How well do first-principles methods describe NpOI (P4/nmm)?

Lattice constant c. Calculations give 9.047 Å with rev-vdW-DF2 and 9.076 Å with rVV10. In the lab it is 9.193 Å (diffraction).

Volume. Calculations give 24.74 Å³/atom with r2SCAN+rVV10, 23.88 Å³/atom with rev-vdW-DF2, 22.97 Å³/atom with HSE06+D3(BJ), 24.99 Å³/atom with rVV10, 24.73 Å³/atom with r2SCAN+D3(BJ) and 23.81 Å³/atom with LDA+U. Measurements give 25.14 Å³/atom (diffraction).

Lattice constant a. Calculations give 3.98 Å with rev-vdW-DF2 and 4.064 Å with rVV10. In the lab it is 4.051 Å (diffraction).